DFT results

r2SCAN meta-GGA predicts that cubic BAs (uniaxial [110] strain of -0.75%) has a volume per atom of 13.6 A^3/atom. When unstrained BAs (F-43m) is measured, the volume is 13.63 Å³/atom (diffraction).
RPBE gives α-Pt<sub>2</sub>Si a volume per atom of 16.0 A^3/atom. Experimentally, it has a volume of 15.49 Å³/atom (diffraction).
DFT (PBE) gives diamond cubic Sn ((001) biaxial strain, ε = +0.5%) a volume per atom of 37.5 A^3/atom. In experiments on unstrained Sn (Fd-3m), the volume is 34.19 Å³/atom (diffraction).
r2SCAN meta-GGA gives PtCuAl [P3m1] a volume per atom of 14.0 A^3/atom.
PBE+D4 gives Na<sub>5</sub>Mg [P-62m] a volume per atom of 33.8 A^3/atom.
r2SCAN meta-GGA gives hexagonal WC (at p = 7.5 GPa) a volume per atom of 10.2 A^3/atom. Experiment gives WC (P-6m2) at ambient pressure a volume of 10.38 Å³/atom (diffraction).
DFT (PBEsol) predicts that zinc-blende GaP [F-43m] (+0.5% biaxial strain in the (001) plane) has a volume per atom of 20.2 A^3/atom. In experiments on unstrained GaP (F-43m), the volume is 20.24 Å³/atom (diffraction).
WC gives InAl<sub>3</sub>As<sub>4</sub> [P-43m] a volume per atom of 24.5 A^3/atom.
DFT-LDA gives hexagonal YSi<sub>2</sub> a volume per atom of 18.2 A^3/atom. As measured, YSi2 (P6/mmm) has a volume of 17.71 Å³/atom (diffraction).
PET-MAD-S 1.6 (machine-learned potential) gives Pd [Fm-3m] (at p = 5 GPa) a volume per atom of 14.5 A^3/atom. In the lab, Pd (Fm-3m) at ambient pressure shows a volume of 14.71 Å³/atom (diffraction).
PBEsol+D3 predicts that rocksalt NaBr [Fm-3m] has a volume per atom of 25.4 A^3/atom. As measured, NaBr (Fm-3m) has a volume of 26.64 Å³/atom (diffraction).
DFT (PBEsol) gives hexagonal GaN a volume per atom of 11.4 A^3/atom. In the lab, it shows a volume of 11.52 Å³/atom (diffraction).
DFT (PBEsol) predicts that YB<sub>6</sub> [Pm-3m] has a volume per atom of 9.7 A^3/atom.
DFT (PBE) gives IrRu<sub>5</sub> [P-6m2] a volume per atom of 13.9 A^3/atom.
CHGNet 0.3.0 (machine-learned potential) gives wurtzite BP (at p = 4 GPa) a volume per atom of 11.4 A^3/atom. Experimentally, BP (F-43m) at ambient pressure has a volume of 11.68 Å³/atom (diffraction).
PET-OMat-S (machine-learned potential) predicts that rocksalt SrS [Fm-3m] (at p = 4 GPa) has a volume per atom of 25.9 A^3/atom. Experimentally, SrS (Fm-3m) at ambient pressure has a volume of 27.26 Å³/atom (diffraction).